Computed values

1. CsCuAs (P-1, No. 2): PET-OMat-S (machine-learned potential) volume 31.8 Å³ per atom
2. AgCuIn4 (P4/mmm): r²SCAN volume 22.4 Å³ per atom
3. YPd3Au4 (Immm, No. 71): r²SCAN+SOC volume 17.3 Å³ per atom
4. Ta16AlGa (C2/m, No. 12): PET-MAD-S 1.6 (machine-learned potential) volume 17.7 Å³ per atom
5. HfGaAl2 (Fmmm): r²SCAN volume 17.0 Å³ per atom
6. KAgF3 (Pnma, No. 62): r²SCAN volume 15.8 Å³ per atom [measured: volume 16.09 Å³/atom (293 K, diffraction)]
7. Zr7TiO4 (P3m1, No. 156): r²SCAN volume 15.6 Å³ per atom
8. CaNb2Ru3 (P4/mmm, No. 123): mBEEF volume 17.2 Å³ per atom
9. Pt7Cu5 (C2/m, No. 12): MEAM (force field) volume 13.9 Å³ per atom
10. LiCuAlGaSe4 (I-4): r²SCAN volume 22.3 Å³ per atom
11. Hf6VSb2 (P-62m): r²SCAN volume 21.1 Å³ per atom
12. Sr3Al2O6 (I4/mmm, No. 139): r²SCAN+D4 volume 12.8 Å³ per atom
13. WHfTiS6 (P312): LDA (remark: doubtful) volume 18.5 Å³ per atom
14. Co3Ni5 (P2/m, No. 10): PBEsol volume 10.4 Å³ per atom
15. LiLuPtGe (F-43m): HSE06 volume 16.5 Å³ per atom
16. MgLaSn (I4/mmm, No. 139): PET-OMat-S (machine-learned potential) volume 29.0 Å³ per atom